{"formula": "CsCl-type LiPd", "xc": "BEEF-vdW", "DOS within ~0.2 eV of E_F [states/eV per atom]": 0.283, "avg. Fermi velocity v_F [10⁵ m/s]": 8.649}
{"formula": "InPt5", "sg": "#189", "xc": "optB86b-vdW", "formation enthalpy [eV atom⁻¹]": -0.19}
{"formula": "BaSrF2", "sg": "R-3m", "case": "+1.5% biaxial strain in the (0001) plane", "xc": "optB86b-vdW", "average volume per atom [Å³ per atom]": 28.5}
{"formula": "Ba3SiO5", "sg": "#140", "xc": "rigid-ion Morse (force field)", "average volume per atom [Å³ per atom]": 17.0, "observed": "volume = 16.62 Å³/atom (diffraction)"}